Computed values

When PdTe2 (P-3m1) is measured, the plasma energy is 4.5 eV (roughly, in the basal plane, at a low temperature, from the optical conductivity's spectral weight, on a single crystal). Calculations on PdTe2 (space group P-3m1) with GGA-PBEsol (remark: doubtful) yield a ħω_p,ab of 5.863 eV.
With GGA-PBEsol, we obtain for tetragonal Mo$_2$Co (space group I4/mcm) (constrained to the Ta$_2$Co lattice) (remark: doubtful) a ħω_p,ab of 3.477 eV.
With GGA-PBE, we obtain for tetragonal Co$_2$CuAl (space group P4/mmm) a ħω_p,ab of 4.497 eV, an intraband plasma frequency ω$_p$ (E ∥ c) of 3.752 eV, a (ρλ)_avg over directions of 8.202 10⁻¹⁶ Ω m², a bulk resistivity × MFP, basal plane of 7.320 10⁻¹⁶ Ω m², a ρλ figure of merit for c-axis transport of 10.81 10⁻¹⁶ Ω m² and a Hill-averaged Poisson ratio of 0.306.
With GGA-PBEsol, we obtain for trigonal Rh$_2$Ni (space group P$\bar{3}$m1) a ħω_p,ab of 7.889 eV, an intraband plasma frequency ω$_p$ (E ∥ c) of 7.401 eV, a (ρλ)_avg over directions of 3.977 10⁻¹⁶ Ω m², a bulk resistivity × MFP, basal plane of 3.986 10⁻¹⁶ Ω m², a ρλ figure of merit for c-axis transport of 3.958 10⁻¹⁶ Ω m² and a Hill-averaged Poisson ratio of 0.276.